DFT results

We ran PBEsol on Fe5Pt3Ni2 [P4/mmm] (at 5 GPa) and found that its lattice parameter a is 2.608 angstrom, its lattice parameter c is 17.87 angstrom, its density is 13.41 g/cm^3, its nearest-neighbor distance averaged over all atoms is 2.523 angstrom, its shortest center-to-vertex distance in the Fe coordination polyhedron is 2.466 angstrom and its longest Fe bond length in the first coordination shell is 2.639 angstrom.
When a freestanding sheet of vanadium tribromide is calculated with LAK, the IP is 6.3 eV.
When praseodymium(III) nitride [Fm-3m, cubic] (under biaxial strain of +0.5% in the (001) plane) is calculated with LDA, the calculated band gap is 0.0 eV. When unstrained PrN (Fm-3m) is measured, the smallest direct gap is 1.03 eV (optical absorption edge).
We ran PET-MAD-S 1.6 (machine-learned potential) on ordered Ga0.8Al0.2Sb [R3m, rhombohedral] and found that its wavenumber of the lowest-lying optical phonon at the Brillouin zone centre (negative if imaginary) is 32.78 cm-1.
When Ca2PbCl6 [P-3m1, trigonal] is calculated with PBEsol, the calculated minimum vertical band gap is 4.045 eV.
When Ag2Cu7Sn2Sb [P3m1, trigonal] is calculated with PBEsol (remark: doubtful: it includes the strain energy of another functional's geometry), the ΔE_f is 0.1 eV per atom.
When LiCaHSiO4 [P21, monoclinic] is calculated with PBEsol, the reciprocal of the direction-averaged inverse hole effective mass is 1.570 m_e.
When TaMo2ReS8 [Pmm2, orthorhombic] (under biaxial strain of -1% in the (010) plane) is calculated with PBE+D3(BJ), the longest S bond length in the first coordination shell is 2.440 angstrom and the relative change in the (010) interplanar spacing is 0.352 %.
When LiNiOF [P4/nmm, tetragonal] is calculated with PBE+U, the lattice parameter a is 2.955 angstrom and the lattice parameter c is 16.52 angstrom.
When CuZnO2 [P-4m2, tetragonal] is calculated with PBE, the K_0 is 127 GPa.
We ran HSE06+D3(BJ) on ilmenite-type MgSnO3 [R-3] and found that its calculated band gap is 4.4 eV. Experimentally, MgSnO3 (phase not stated) has an optical gap of 3.38 eV (film, direct allowed, spray-deposited from 1:1 Mg:Sn solution, annealed at 500 C, Tauc plot).
We ran PET-MAD-S 1.6 (machine-learned potential) on Hf2CN [P4/mmm, tetragonal] (under biaxial strain of -2.4% in the (001) plane) (remark: without LO-TO splitting) and found that its highest phonon wavenumber at q = 0 (without LO–TO splitting) is 571 cm-1.
We ran r2SCAN on Lu2Co3Si5 [Ibam, orthorhombic] and found that its density of electronic states g(E) within roughly 0.4 eV on either side of the Fermi level is 0.430 states/eV per atom, its near-E_F spin polarization is -0.38 % and its maximum atom-resolved spin moment is 0.533 μB.
When ordered In0.5Ga0.5Sb [P3m1, trigonal] (pressurized to 2 GPa) is calculated with PBEsol0, the calculated band gap is 0.0 eV. In experiments on In0.5Ga0.5Sb (alloy, F-43m) at ambient pressure, the band gap is 0.43 eV.
When NbTa5IrPt [Pmm2, orthorhombic] (+2% biaxial (100) strain at constant perpendicular cell length) is calculated with r2SCAN, the density of electronic states g(E) within roughly 0.2 eV on either side of the Fermi level is 0.726 states/eV per atom, the elastic strain energy is 24.30 meV per atom and the half-trace of the in-plane stress tensor (compression negative) is 10.91 GPa.
We ran PET-OMAD-S (machine-learned potential) on Cs4TiSe4 [P-43m, cubic] and found that its modulus of rigidity (Hill average) is 6.23 GPa, its Hill-averaged Young's modulus is 16.09 GPa, its C11 is 24.01 GPa, its C12 is 7.20 GPa and its C44 is 5.10 GPa.
We ran PBE on cubic CsO4Cl [F-43m, cubic] (under biaxial strain of +2.4% in the (001) plane) and found that its elastic strain energy is 0.729 meV per atom and its half-trace of the in-plane stress tensor (compression negative) is 0.450 GPa.
We ran PBE0@PBE on ordered Ga1.5Al0.5O3 [Cm, monoclinic] (under biaxial strain of -0.5% in the (100) plane) and found that its calculated band gap is 4.9 eV. In the lab, Ga1.5Al0.5O3 (alloy, monoclinic beta, C2/m) shows a band gap of 5.15 eV (film, XPS energy loss onset).
When elemental silicon is calculated with PBE, the isotropic Poisson ratio (VRH) is 0.209, the Vickers hardness (empirical model) is 9.618 GPa, the longitudinal wave speed c_L in a polycrystal is 8.691 km s⁻¹, the v_t (polycrystal) is 5.271 km s⁻¹ and the Debye temperature from elastic constants is 635.3 K. In the lab, Si (Fd-3m) shows a Poisson's ratio of 0.28 (298 K), a Knoop hardness of 1150 kgf/mm² (diamond, 300 K), a longitudinal speed of sound of 8.95 km/s (298 K, isotropic average from elastic moduli), a transverse speed of sound of 5.39 km/s (single crystal) and a Debye temperature of 658 K (value at 0 K).
When AlSb [R-3m] is calculated with SCAN, the average volume per atom is 22 A^3/atom. In experiments on AlSb (F-43m), the volume is 28.86 Å³/atom (diffraction).
We ran PBEsol on C15 TaV2 and found that its average volume per atom is 15 A^3/atom. When it is measured, the volume is 15.29 Å³/atom (diffraction).
We ran PBEsol on TiPtPd2Si4 [Pm, monoclinic] and found that its ΔE_f is -0.6 eV per atom.
When ordered Hf0.5Ti0.5O2 [C2/m, monoclinic] is calculated with PBE (remark: doubtful), the shortest center-to-vertex distance in the O coordination polyhedron is 1.871 angstrom.
We ran LDA on indium trifluoride [Pm-3m, cubic] (under biaxial strain of -3% in the (110) plane) (remark: doubtful; without LO-TO splitting) and found that its highest phonon wavenumber at q = 0 (without LO–TO splitting) is 695 cm-1.
We ran r2SCAN on Sr2CeWS6 [P4/mmm, tetragonal] (remark: doubtful: it includes the strain energy of another functional's geometry) and found that its ΔE_f is -1.4 eV per atom.
When 4H-carborundum (under uniaxial strain of +0.5% in the [0001] direction) is calculated with PBEsol, the elastic strain energy is 0.387 meV per atom and the σ (uniaxial, tension positive) is 2.655 GPa.
When HfZrNbN3 [Imm2, orthorhombic] (under biaxial strain of +2.25% in the (100) plane) is calculated with MS2, the calculated band gap is 0.0 eV.
When wolfram is calculated with PBE, the K_0 is 303 GPa. Experimentally, it has a bulk modulus of 323.2 GPa (300 K).
We ran RPBE+D3 on cubic lanthanum aluminium oxide [Pm-3m, cubic] (under biaxial strain of -2% in the (111) plane) and found that its elastic strain energy is 13.03 meV per atom and its half-trace of the in-plane stress tensor (compression negative) is -9.437 GPa.
We ran PET-MAD-S 1.6+D3(BJ) (machine-learned potential) on Sc5GaN6 [C2/m, monoclinic] and found that its average volume per atom is 11 A^3/atom.
We ran LDA (VWN) on MnFePt2 [I-4m2, tetragonal] (uniaxial strain ∥ [001]: -1.5%, transverse dimensions constant) and found that its magnetic moment per atom is 0.1 μ_B/atom.
We ran MACE-MPA-0 (machine-learned potential) on ordered Mg0.2Zn0.8O [I-4, tetragonal] and found that its K_0 is 127 GPa.